Simulation summary

LDA run on monoclinic Ge4 Mn1 Ti7 in #12, -0.8% (001) biaxial strain finished: DOS within ~0.4 eV of E_F = 0.718 states/eV per atom
r2SCAN run on tetragonal Ga6 In1 Zn1 in #123 finished: volume per atom = 19 Å³/atom
vdW-DF-cx run on tetragonal C1 Hf2 N2 Nb1 in #107 finished: volume per atom = 11 Å³/atom
PBEsol run on PtCu5 in P2/m finished: volume per atom = 12 Å³/atom
LDA (VWN) run on tetragonal Hf1 Ni1 Pt1 Si2 in #119 finished: DOS within ~0.2 eV of E_F = 0.632 states/eV per atom
r2SCAN+rVV10 run on PbSn in Pmna finished: volume per atom = 38 Å³/atom
PBEsol run on LaSeF in R-3m finished: lowest ω_opt(Γ) (< 0 if imaginary) = 24.90 cm^-1, average high-frequency dielectric constant = 5.424, orientation-averaged phonon thermal conductivity at 300 K = 3.408 W/m·K, κ_L (⊥ c, 300 K) = 3.677 W/m·K, c-axis lattice thermal conductivity at 300 K = 2.870 W/m·K, average κ_L at 300 K (isotopically pure) = 3.427 W/m·K
PBEsol run on rhombohedral O3 W2 in #167 finished: volume per atom = 10 Å³/atom
HSE06 run on orthorhombic Ag2 Ca1 Si4 Sr1 Zn2 in #21 finished: volume per atom = 19 Å³/atom
LDA run on triclinic As1 Cd2 Sb3 Si1 Sn1 in #1 finished: volume per atom = 30 Å³/atom
PBEsol run on tetragonal As2 Ir2 Sr1 in #139 finished: lowest ω_opt(Γ) (< 0 if imaginary) = 89.50 cm^-1
TASK run on monoclinic K4 Ni1 Se4 Zn1 in #12 (remark: doubtful) finished: hole conductivity effective mass (directional harmonic mean) = 0.672 m₀
PBEsol run on Heusler TiCo2Ge, +2% (110) biaxial strain finished: DOS within ~0.2 eV of E_F = 0.412 states/eV per atom, ⟨v_F⟩ = 2.539 10⁵ m/s, spin polarization near E_F = 26.43 %, highest spin magnetic moment among all atomic sites = 1.022 Bohr magnetons, ΔE vs. the undeformed cell = 10.54 meV atom⁻¹, average in-plane stress (σ_xx + σ_yy)/2 (tensile > 0) = 6.787 GPa
PBEsol run on hexagonal Ge1 In1 N2 Nb4 in #187 finished: E_form = -0.8 eV per atom
RPA@r2SCAN run on rhombohedral Ir1 K1 S2 in #160 finished: E_form = -0.9 eV per atom
PBEsol run on YIn2AlN4 in I-4, on the lattice of ScIn2AlN4 finished: theoretical band-gap energy = 1.3 eV
PBEsol run on rhombohedral Bi1 Lu2 O6 P1 in #160 finished: electron band mass = 0.96 m₀
r2SCAN run on SrLa2Se4 in Fd-3m finished: electron band mass = 0.63 m₀
r2SCAN+D3(BJ) run on triclinic Cl4 S1 W1 in #2, at p = 1.5 GPa finished: cell length a = 5.880 Å, length of lattice vector b = 6.688 Å, length of lattice vector c = 7.968 Å, D_calc = 4.196 g/cc, mean nearest-neighbour (NN) spacing = 2.227 Å, distance from sulfur to the closest atom in its first coordination shell = 2.080 Å [experiment: Cl4 S1 W1 (P-1): a = 6.092 Å (single crystal, single-crystal X-ray diffraction, on the paper's own axes); Cl4 S1 W1 (P-1) at ambient pressure: density 3.76 g/cm³ (single crystal, X-ray density, X-ray diffraction)]
PBEsol run on Rb2VMnF6 in Fm-3m finished: Poisson's ratio (Hill) = 0.312, aggregate compressional wave velocity V_P = 5.071 km s⁻¹, speed of sound (shear waves, polycrystal) = 2.649 km s⁻¹, Debye temperature Θ_D from the average sound velocity = 361.7 K
GW (G₀W₀@r2SCAN) run on monoclinic Ag1 Cd1 In1 Se3 in #8 finished: theoretical band-gap energy = 0.6 eV
GLLB-SC run on CuPt-ordered InAlP2, uniaxially strained by -1% along [0001] finished: theoretical smallest direct gap = 2.848 eV [experiment: Al0.5In0.5P (alloy, F-43m): smallest direct gap 2.61 eV (film, 6e+17 carriers per cm³, p-type cladding layer in laser structure, photoreflectance)]
LDA run on Ca2Mg2AsS2Cl in Imm2 finished: volume per atom = 21 Å³/atom
LAK run on trigonal Al2 As3 In2 N1 in #156 (remark: doubtful: it includes the strain energy of another functional's geometry) finished: E_form = -0.3 eV per atom
AM05 run on tetragonal Cu1 Ga1 Te4 Zn2 in #121, +0.8% (100) biaxial strain finished: ΔE vs. the undeformed cell = 0.706 meV atom⁻¹, average in-plane stress (σ_xx + σ_yy)/2 (tensile > 0) = 0.521 GPa
WC run on monoclinic Cu2 Lu2 S3 Se3 Sr2 in #8 (remark: doubtful: it includes the strain energy of another functional's geometry) finished: energy of mixing ΔE_mix (reference states: SrLuCuSe3 and SrLuCuS3, both in space group Cmcm) = 4.433 meV atom⁻¹
DD-r2SCANH run on Hg2Zn4S3Se3 in P3m1, +2% uniaxial strain along [0001], other dimensions held finished: theoretical band-gap energy = 1.6 eV
PBEsol run on rock-salt GaN in Fm-3m, +1% uniaxial strain along [001] (remark: without LO-TO splitting) finished: highest Γ-point phonon frequency = 259 cm^-1 [experiment: unstrained GaN (F-43m): highest zone-centre phonon 552 cm⁻¹]
r2SCAN run on tetragonal Mg2 Pb2 Sr1 in #139 (remark: without LO-TO splitting) finished: highest Γ-point phonon frequency = 283 cm^-1
PBEsol run on cubic Ag1 In1 Ni1 in #216 finished: volume per atom = 18 Å³/atom
PBEsol run on beta-PtI2 (remark: doubtful: differences from other cells or methods may come from unequal k-meshes, smearings or other settings) finished: average high-frequency dielectric constant = 11.79
PET-OMat-S (machine-learned potential) run on monoclinic As1 La4 P1 Sb2 in #10, +1% [001] uniaxial strain, lateral dimensions fixed finished: lowest ω_opt(Γ) (< 0 if imaginary) = 65.30 cm^-1